When bulk Mo2GaC (P63/mmc) is measured, the band gap is 0 eV (a metal, no gap). Calculations on a (112̄0)-oriented surface of rhombohedral Mo₂GaC [#160] (6.0 Å slab) with HSE06 yield a computed energy gap of 0.00 eV.
Calculations on a (0 0 1)-oriented surface of orthorhombic RbSrCl₃ [#62] (15.2 Å slab) with HSE06 yield a computed energy gap of 6.00 eV.
Calculations on rhombohedral Cd₂Zn₂S₃Te [#160] with r2SCAN (remark: doubtful: the gap is so narrow that the bands may be crossed or inverted) yield a computed energy gap of 0.08 eV.
With HISS, we obtain for orthorhombic Ag₂Cu₄BiAsSe₈ [#38] (remark: doubtful) a computed energy gap of 0.40 eV.